crystal, space group, system, functional, V/N [Å3/atom], experiment
ScTaO4, P-4m2, at 4.5 GPa, r2SCAN, 10.3, -
InAlO3, P63/mmc, -, PBEsol, 10.9, -
GdB6 (gadolinium hexaboride), Pm-3m, -, MACE-MPA-0 (machine-learned potential), 10.0, volume 9.93 Å³/atom (diffraction)
O6Pb2SnTi, P4mm, -, r2SCAN+rVV10, 13.1, -
Mg6LaPd, Amm2, at 1.5 GPa, SevenNet-0 (machine-learned potential), 22.7, -
CuGaS2, Pmn21, -, LDA, 15.3, CuGaS2 (I-42d): volume 18.72 Å³/atom (diffraction)
CHf5N4, R-3m, "biaxial ε_∥ = -2.4%, (0001) plane", PBE, 11.5, -
NbS8VW2, Pmm2, "biaxial ε_∥ = +0.8%, (010) plane", PBE+D3(BJ), 17.8, -
C14 Laves phase Fe2Ti, P6_3/mmc, uniaxial [0001] strain of +2.4%, EAM (force field), 13.4, unstrained Fe2Ti (P63/mmc): volume 13.00 Å³/atom (diffraction)
ordered Sn1.25Si0.75C, Pm, -, PET-OMat-S (machine-learned potential), 18.8, -
NbTe4 (niobium tetratelluride), P4/mcc, -, PET-OMAD-S (machine-learned potential), 28.7, volume 28.88 Å³/atom (diffraction)
ordered Sb2Se0.5Te2.5, Cm, under 4 GPa, rev-vdW-DF2, 28.5, -
ordered Si0.5Ge0.25Sn0.25, P3m1, "biaxial ε_∥ = -3%, (0001) plane", LDA, 22.0, -
Cu2CoSnSe4 (copper cobalt tin selenide), C2, "biaxial ε_∥ = +3%, (001) plane", PBE, 24.0, unstrained Cu2CoSnSe4 (I-42m): volume 22.72 Å³/atom (diffraction)
ZrOSe, P-4m2, -, PBEsol, 21.1, -
2H-zinc monoselenide, -, uniaxial [0001] strain of -0.5%, PET-OMAD-S (machine-learned potential), 22.3, unstrained ZnSe (P63mc): volume 22.39 Å³/atom (diffraction)
NbSi8Ti3, Pmm2, -, PET-OMAD-S (machine-learned potential), 14.1, -
LiSiY, P-62m, "biaxial ε_∥ = -1.2%, (0001) plane", PET-OMat-S (machine-learned potential), 19.8, -
Pb2MgSSe2, Immm, +1% biaxial strain in the (010) plane, PBE, 27.2, -
Nb5P6, P6_3/mcm, -, PBEsol, 16.4, -
PtS2 (platinum disulphide), P-3m1, "biaxial ε_∥ = +1%, (0001) plane", PBE+D3(BJ), 17.3, unstrained PtS2 (P-3m1): volume 18.26 Å³/atom (diffraction)
GeSe3Sr, R32, -, PBE, 28.5, -
Si4TiW, Amm2, uniaxial [100] strain of -1%, PBEsol, 13.8, -
InAl2P2As, P3m1, -, MS2, 22.8, -
AlGa2InO6, R3, ordered R3 structure with 42% unlike-atom pairs, MACE-MPA-0 (machine-learned potential), 10.4, -
LiAlSe2, R3m, -, PBEsol, 22.7, -
MoF3, R-3c, -, CHGNet 0.3.0 (machine-learned potential), 16.4, volume 14.10 Å³/atom (diffraction)
bcc elemental iron, -, -, r2SCAN, 11.8, "volume 11.64 Å³/atom (10 K, diffraction)"
B2Cu3Fe2Pd5, F-43m, -, PBE, 12.5, -
β-brass (CuZn), Pm-3m, -, AM05, 12.3, volume 12.77 Å³/atom (diffraction)
HfNbO6Sr2, P4/mmm, uniaxial [001] strain of +1.5%, PET-OMat-S (machine-learned potential), 14.1, -
AgTi, Pm-3m, -, WC, 17.0, AgTi (P4/mmm): volume 17.17 Å³/atom (diffraction)